Calculated properties

compound & space group & case & functional & remark & result & measured \\
\hline
WSeTe & P-6m2 & - & r²SCAN+rVV10 & doubtful: it includes the strain energy of another functional's geometry & E_f -0.30 eV atom⁻¹ & - \\
CdSnAs2 & P-4m2, #115 & - & PBEsol & - & compression modulus 55 GPa & - \\
ordered In0.5Ga0.375Al0.125N & P-4, #81 & +1% biaxial strain in the (001) plane & PBEsol & - & strain along the (001) plane normal -1.270 % & - \\
ordered In0.25Ga0.25Al0.5Sb & P-4m2, #115 & - & r2SCAN & - & speed of sound (shear waves, polycrystal) 2.468 km/s; Debye temperature ΘD from the average sound velocity 260.9 K & - \\
1T-SnSe2 & P-3m1 & -1.5% uniaxial strain along [1-100] & PBE+D3(BJ) & - & a-axis length 3.801 Å; c 6.045 Å; density 6.017 g/cm^3; average nearest-neighbor distance ⟨dNN⟩ 2.714 Å; shortest center-to-vertex distance in the Se coordination polyhedron 2.714 Å; maximum first-shell bond length around selenium 2.731 Å & unstrained SnSe2 (hexagonal layered, P-3m1): a = 3.81, c = 6.133 Å (powder X-ray diffraction); unstrained SnSe2 (trigonal, P-3m1): density = 6.01 g/cm³ \\
Ga2AlAs2P & I-4m2, #119 & - & PBEsol+D3(BJ) & - & directionally averaged hole effective mass (harmonic mean) 0.181 mₑ & - \\
Y2InGaO6 & R3 & at 16 GPa & r2SCAN & - & conduction-band effective mass 0.39 mₑ & - \\
3C-SiC & - & - & PBEsol & - & relative energy vs. the R3m polymorph 1.12 meV atom⁻¹ & - \\
scheelite SrWO4 & I41/a, #88 & at 7.5 GPa & PBEsol & doubtful & directionally averaged hole effective mass (harmonic mean) 2.242 mₑ & - \\
LaAlNb2O8 & Cm, #8 & - & r2SCAN & doubtful & directionally averaged hole effective mass (harmonic mean) 2.367 mₑ & - \\
GeCSi6 & Cm, #8 & -2.4% biaxial strain in the (100) plane & r2SCAN & - & a-axis length 13.00 Å; unit-cell parameter b 3.574 Å; c 6.032 Å; density 3.014 g/cm^3; average nearest-neighbor distance ⟨dNN⟩ 2.122 Å; shortest center-to-vertex distance in the Si coordination polyhedron 1.919 Å & - \\
ScVMo2 & P2/m, #10 & -1.5% biaxial strain in the (010) plane & PBEsol & without LO-TO splitting & ω_max(Γ) 301 cm-1 & - \\